Calculated properties

anisotropic Eliashberg theory in PBEsol gives CrB-type niobium monoboride a T_c (aniso. Eliashberg) of 0.0 K. As measured, NbB (Cmcm) has a superconducting temperature of 8.25 K (B_f, low-temperature modification).
anisotropic Eliashberg theory in PBEsol predicts that Ba2Mg3Cd (R-3m) has a T_c (aniso. Eliashberg) of 3.8 K.
anisotropic Eliashberg theory in PBEsol predicts that strontium tin phosphide (SrSnP) (P4/nmm) has a T_c (aniso. Eliashberg) of 0.7 K. As measured, it has a superconducting temperature of 2.3 K (by heat capacity, on a single crystal).
anisotropic Eliashberg theory in PBEsol predicts that the Ti-W compound Ti2W (P-3m1) has a T_c (aniso. Eliashberg) of 12.5 K.
anisotropic Eliashberg theory in PBEsol predicts that the Li-In compound LiIn (Pm-3m) has a T_c (aniso. Eliashberg) of 1.9 K.
anisotropic Eliashberg theory in PBEsol predicts that fluorite protactinium dioxide has a T_c (aniso. Eliashberg) of 0.8 K.
anisotropic Eliashberg theory in PBEsol gives RuSn2 (Fm-3m) a T_c (aniso. Eliashberg) of 8.2 K.
anisotropic Eliashberg theory in PBEsol gives lanthanum thorium antimonide (LaTh2Sb3) (P-3m1) a T_c (aniso. Eliashberg) of 0.0 K.
anisotropic Eliashberg theory in PBEsol predicts that La3Sn (Pm-3m) has a T_c (aniso. Eliashberg) of 8.0 K.
anisotropic Eliashberg theory in PBEsol predicts that the Zr-Rh-Cu compound Zr4RhCu (I422) has a T_c (aniso. Eliashberg) of 7.4 K.
anisotropic Eliashberg theory in PBEsol gives the La-Al compound La3Al (Pm-3m) a T_c (aniso. Eliashberg) of 10.5 K. In the lab, La3Al (Pm-3m) shows a superconducting temperature of 6.06 K (roughly, by heat capacity, on a single crystal).
anisotropic Eliashberg theory in PBEsol gives KHg2-type Al2Sr a T_c (aniso. Eliashberg) of 0.0 K.